marcasite FeS2 (space group Pnnm, orthorhombic), (010) slab, t_film = 5.4 Å
functional: HSE
remark: doubtful
calculated minimum direct band gap: 1.754 eV

PbSi3C3Sn (space group R3m, rhombohedral), free-standing 2D crystal, layer number N = 1
functional: rev-vdW-DF2
remark: doubtful
work function Φ: 4.8 eV

CaIrO3 (space group Cmcm), neutral Ca vacancy, 30-atom cell
functional: LDA
remark: doubtful
total magnetization of the cell: 0.001 μ_B
max. atomic spin moment ms: 0.001 μ_B

AlGaB2N4 (space group P3m1, trigonal), (11-20) slab, t_film = 5.8 Å
functional: PET-MAD-S 1.6 (machine-learned potential)
surface energy γ: 0.4 J m-2

GaIn2S3, free-standing 2D crystal
functional: HSE06@PBE
calculated band gap Eg: 2.6 eV

As4P3I3 (space group Cm, monoclinic), free-standing 2D crystal, 2 monolayers
functional: PBE+D3(BJ)
remark: doubtful
electron affinity: 5.2 eV

Tl2Hf3Mg3 (space group Amm2, orthorhombic), neutral Mg antisite on the Tl site (site 1 of 2), 32 atoms/cell
functional: GGA-PBE
D(E) averaged from about 0.4 eV below to about 0.4 eV above EF: 0.630 states/eV per atom

NiMg3F8 (space group P2/m, monoclinic), neutral F vacancy (site 3 of 4), 24 atoms/cell
functional: r²SCAN
calculated widest band gap in the vicinity of the Fermi level: 1.304 eV
calculated energy gap between occupied and unoccupied states: 1.304 eV

tetragonal perovskite NbKO3, Cl at the O position (6-fold site), 1 out of 24
functional: PBE+D2
remark: doubtful: it includes the strain energy of another functional's geometry
substitution energy E_sub: 3.3 eV

α-Si3N4, S at the N position (site 4 of 4), 1 out of 16
functional: GGA-PBEsol
remark: doubtful: it includes the strain energy of another functional's geometry
substitution energy E_sub: 4.7 eV

Y2PF3 (space group Cmmm, orthorhombic), Si at the P position, 1 out of 4
functional: SCAN
calculated widest band gap in the vicinity of the Fermi level: 0.971 eV
calculated energy gap between occupied and unoccupied states: 0.971 eV

IrTiZr2Hf4Si8 (space group Pm, monoclinic)
functional: AM05
remark: doubtful: it includes the strain energy of another functional's geometry
energy relative to the composition-weighted average of Hf4Ti3IrSi8 and Hf4Zr3IrSi8 in their Pm forms: 8.554 meV atom⁻¹

beta-quartz GeO2 (space group P6222)
functional: GGA-PBEsol
E_f: -1.6 eV atom⁻¹
experimental value: GeO2 (phase not stated): formation enthalpy = -2.004 eV/atom (298 K)

Ba3Al3Si2Ge (space group R32)
functional: r2SCAN+rVV10
D(E) averaged from about 0.4 eV below to about 0.4 eV above EF: 0.486 states/eV per atom

ZrSiO4 (space group P2, monoclinic)
functional: revPBE
calculated band gap Eg: 4.7 eV
experimental value: ZrSiO4 (I41/amd): band gap = 7.1 eV (estimate from synchrotron-excited luminescence spectra)

TiSe (space group P63/mmc, hexagonal)
functional: LDA
calculated band gap Eg: 0.0 eV

Mo3WSe2Te6 (space group P3m1, trigonal), S at the Se position (next to 3 W), 1 out of 6
functional: rev-vdW-DF2
a-axis lattice constant: 3.469 Å
c: 27.64 Å
⟨d⟩ from the doped site to its 3 NNs: 2.442 Å
relative change in mean atomic volume: -0.421 %

ZrV2H4 (space group I41/a)
functional: BLYP
E_f: -0.3 eV atom⁻¹

Mg3ZnO4 (space group P4/mmm), (110) surface, 8.5 Å film
functional: HSEsol
calculated band gap Eg: 4.0 eV

ordered Hf0.5Ti0.5O2 (space group I-4m2, tetragonal), (100) slab, t_film = 7.8 Å
functional: rSCAN
remark: doubtful: it includes the strain energy of another functional's geometry
surface energy γ: 0.9 J m-2

Pd (space group Fm-3m, cubic), (110) slab, t_film = 8.2 Å
functional: MEAM (force field)
surface energy γ: 1.7 J m-2
experimental value: Pd (fcc, Fm-3m): mean surface energy = 2.1 J/m²

SnS2 (space group I-42d, tetragonal), (110) slab, t_film = 9.5 Å
functional: RPBE+D3
electron affinity: 4.7 eV
experimental value: SnS2 (P-3m1): electron affinity = 4.16 eV (single crystal, 300 K, slight surface contamination, possible band bending, XPS and IPES)

SnGe7SSe5Te2 (space group Pm, monoclinic)
functional: rev-vdW-DF2
mh* (harmonic average over directions): 0.347 mₑ
energy relative to the composition-weighted average of Ge8SSe5Te2 and Sn8SSe5Te2 in their Pm forms: 1.336 meV atom⁻¹

Pt3Se2S4, free-standing 2D crystal
functional: GGA-PBE
remark: doubtful: the cell and its end members may not have kept one structure
ΔE_mix vs. isostructural 2D PtSe2 and 2D PtS2: 4.183 meV atom⁻¹